DFT results

[DFT (PBEsol)] Zr2Ge, (101)-oriented film, roughly 10 Å in thickness, outermost Ge sites occupied by Al: theoretical band-gap energy = 0.00 eV
[hybrid DFT (HSE06)] Sr3WO6 [R-3], Mo substituting for W (site 1 of 2), 1 in 4: theoretical max. energy gap near EF = 4.172 eV, theoretical E_LUMO − E_HOMO = 4.172 eV
[r2SCAN+rVV10] monoclinic Mg2NiBr6 [#12], Te-on-Br substitution (next to 2 Mg and 1 Ni), substitution level 1/18: energy of substitution = 2.94 eV
[DFT (PBEsol)] YSi2 [P6/mmm]: atomic volume = 18.6 A^3/atom [measured: volume = 17.53 Å³/atom (diffraction)]
[BEEF-vdW] tetragonal Au5Sn4(101) surface [#87], 11.3 Å thick film (remark: doubtful): density of states N(E) averaged over approximately EF ± 0.2 eV = 0.348 states/eV per atom
[vdW-DF] cubic perovskite PbGeO3: density of states N(E) averaged over approximately EF ± 0.4 eV = 0.334 states/eV per atom, G_VRH = 87.26 GPa, VRH Young's modulus = 211.6 GPa, C11 = 201.5 GPa, C12 = 82.98 GPa, C44 = 113.1 GPa
[r2SCAN+D3(BJ)-ATM] InGeS3 [C2/m], sheet, 2 layers: theoretical band-gap energy = 1.06 eV
[DFT (r2SCAN)] hexagonal ZrCuSn(11-20) surface [#186], 6.6 Å thick film: surface energy σ = 1.54 J/m2
[HSE06+D3] monoclinic HfSnPtSe6 [#8], nanosheet, 1 layer thick: ⟨dNN⟩ = 2.574 Å, thickness t measured between outermost atomic centres = 3.182 Å, cell parameter a = 3.744 Å, unit-cell edge length b = 18.96 Å
[PBEsol+D3(BJ)] AgCd2GaSe4 [Cm] (remark: doubtful: it includes the strain energy of another functional's geometry): ΔHf = -0.33 eV atom⁻¹
[SevenNet-0 (machine-learned potential)] orthorhombic FeCo5Al6(010) surface [#65], 12.0 Å thick film: surface energy σ = 2.06 J/m2
[hybrid DFT (HSE06)] TiAl5 [Cmmm]: density of states N(E) averaged over approximately EF ± 0.4 eV = 0.488 states/eV per atom
[PET-OMat-S (machine-learned potential)] rhombohedral Ga4Al2PSb5 [#146]: K0 = 48 GPa
[DFT (PBEsol)] tetragonal YScInAl [#99], neutral Sc monovacancy, supercell of 32 atoms: density of states N(E) averaged over approximately EF ± 0.4 eV = 0.607 states/eV per atom
[DFT-LDA] orthorhombic W2Mo(001) surface [#63], 8.9 Å thick film: WF = 4.64 eV
[sX-LDA] rhombohedral Ga2AlBAs4(11-20) surface [#160], 9.6 Å thick film: theoretical band-gap energy = 1.01 eV